Computed values

| compound | space group | system | theory | remark | V/N [Å³/atom] | measured |
|---|---|---|---|---|---|---|
| trigonal TlGaSSe | P3m1 | - | rev-vdW-DF2 | - | 26.0 | - |
| tetragonal Mn$_{3}$Co$_{3}$Ni | I4mm | - | DFT (PBEsol) | not the ground state | 10.1 | - |
| cubic Y$_{2}$Mo$_{2}$O$_{7}$ | Fd-3m | - | r2SCAN meta-GGA | - | 12.3 | volume 12.17 Å³/atom (diffraction) |
| CsRb2MnO4 | I-42m | - | rMS-RPBEl | - | 23.7 | - |
| monoclinic BaCaAl$_{4}$O$_{8}$ | Pm | biaxial ε$_{∥}$ = -2.25%, (100) plane | PET-OMat-S (machine-learned potential) | - | 11.3 | - |
| BaSrTe2 | P4/mmm | - | r2SCAN meta-GGA | - | 41.1 | - |
| monoclinic NaLiMgZrSe$_{4}$ | P2/m | - | r2SCAN meta-GGA | - | 21.8 | - |
| monoclinic In$_{3}$GaPAs$_{3}$ | Cm | biaxial ε$_{∥}$ = +2%, (001) plane | DFT (PBEsol) | - | 26.6 | - |
| rhombohedral HfTi$_{3}$C$_{3}$Si | R3m | -0.5% uniaxial deformation along [0001] | r2SCAN meta-GGA | - | 12.2 | - |
| rhombohedral CdCrF$_{6}$ | R-3 | - | r²SCAN+rVV10 | - | 12.7 | volume 13.42 Å³/atom (diffraction) |
| rhombohedral TaMoCo$_{3}$Cu | R3m | - | MACE-MPA-0 (machine-learned potential) | - | 12.6 | - |
| tetragonal YAu$_{4}$Hg$_{2}$ | I4/mmm | - | MS2 | - | 19.9 | - |
| cubic Rb$_{2}$CuTlF$_{6}$ | Fm-3m | - | r2SCAN meta-GGA | - | 16.4 | - |
| monoclinic YNbSe$_{4}$ | C2/c | biaxial ε$_{∥}$ = +2.25%, (100) plane | r2SCAN meta-GGA | - | 25.6 | - |
| stannite Cu2ZnGeSe4 | I-42m | +1% biaxial strain in the (100) plane | HSE06 hybrid DFT | - | 22.3 | unstrained Cu2ZnGeSe4 (I-42m): volume 21.73 Å³/atom (diffraction) |
| cubic RhPtAl$_{2}$ | Fm-3m | - | rSCAN | - | 13.8 | - |